Simulation summary

[r²SCAN] CuZnGaF6 (P-31c, #163): σ_abs/V for a small spherical nanoparticle in water at λ = 400–700 nm = 2.7 μm²/μm³, σ_abs/V for a small spherical nanoparticle in water at λ = 700–1350 nm = 1.8 μm²/μm³
[r²SCAN] Sr2TiRuO6 (I4/m, #87): volume per atom = 12.0 A^3/atom
[r²SCAN+rVV10] Zn2Sn2SbP3 (C2): K0 = 68 GPa
[r²SCAN] Ca4RhPd3 (P4/mmm, #123): ε1 at 633 nm = -11, ε″(633 nm) = 8.9
[r²SCAN] MgHfO3 (Cmcm, #63): D_calc = 7.09 g cm⁻³
[r²SCAN] Y8As4S3 (C2/m, #12): ωp = 3.02 eV, root-mean-square Fermi velocity = 4.24 ×10⁵ m/s, resistivity–mean free path product (ρλ) = 25.8 ×10⁻¹⁶ Ω m², lowest plasma frequency ωp = 2.91 eV, Drude plasma energy (maximum over directions) = 3.12 eV, electrical resistivity times electron mean free path (ρ·λ) for transport along the best axis = 24.0 ×10⁻¹⁶ Ω m²
[r²SCAN+rVV10] K2Ag2NpTe4 (C2/m, #12): electron DOS effective mass = 5.1 m₀, 300 K effective density of conduction-band states NC = 2.9e+20 cm⁻³, energy of the next same-spin conduction band above the lowest conduction band = 0.01 eV, valence-band hole effective mass = 0.93 m₀, mdh* = 2.2 m₀, effective density of states at the valence band edge at 300 K = 8.2e+19 cm⁻³
[r²SCAN] Mg2NiZn2 (Ibam, #72): nearest-neighbour bond length d(Ni–Zn) = 2.43 Å, nearest-neighbour bond length d(Mg–Ni) = 2.60 Å
[r²SCAN+U+rVV10] C4H8CrO5 (C2/c, #15): electron effective mass along a = 3.4 m₀, electron effective mass along b = 5.1 m₀
[r²SCAN] NdCu4Al8 (I4/mmm, #139) (remark: metallic, and in good metals electrons carry most of the heat): Pugh's ratio B/G = 1.54, longitudinal sound velocity vL = 6.36 km/s, speed of sound (transverse waves) = 3.75 km/s, Debye sound velocity vD = 4.16 km/s, Debye temperature = 499 K, minimum lattice contribution to the thermal conductivity = 1.3 W/(m K)
[r²SCAN] cubic perovskite BaSnO3: volume per atom = 14.1 A^3/atom; vs measured: volume 13.87 Å³/atom (diffraction)
[r²SCAN] Ni12ZnB5 (Immm): single-crystal elastic constant C44 = 78.1 GPa, single-crystal elastic constant C55 = 119 GPa, single-crystal elastic constant C66 = 109 GPa